Simulation summary

| crystal | symmetry | functional | mean atomic volume [Å³ per atom] | experiment |
|---|---|---|---|---|
| La2Mg3Ge3 | Pbam | DFT-r2SCAN | 24.6 | - |
| Ni2MoSe5 | P3m1 | r2SCAN+rVV10 | 18.9 | - |
| ZnNiZrO5 | P2/c | r2SCAN+U | 10.8 | - |
| AlSn2Bi | R-3m | r2SCAN+rVV10 | 32.5 | - |
| Ag2ZnCoS3 | P1 | r2SCAN+rVV10 | 16.6 | - |
| Na4WSe4S | P21/c | DFT-r2SCAN | 27.2 | - |
| VAu3 | P4/mmm | r2SCAN+rVV10 | 16.6 | - |
| Li3ScP2 | P-3m1 | DFT-r2SCAN | 14.7 | - |
| BaCuB2O5 | C2 | r2SCAN+U | 13.2 | volume 13.04 Å³/atom (diffraction) |
| Ti15CrGa8 | P-6m2 | DFT-r2SCAN | 16.0 | - |
| Ga2C | C2 | DFT-r2SCAN | 15.9 | - |
| KV3Si6O17 | C2/m | r2SCAN+U+rVV10 | 12.1 | - |
| K2Ba2SCl4 | C2/m | DFT-r2SCAN | 36.8 | - |
| CuHf2O5 | P-6m2 | DFT-r2SCAN | 14.3 | - |
| YNbCo | P4/nmm | DFT-r2SCAN | 19.7 | - |
| CaAlGe3 | R3m | DFT-r2SCAN | 23.3 | - |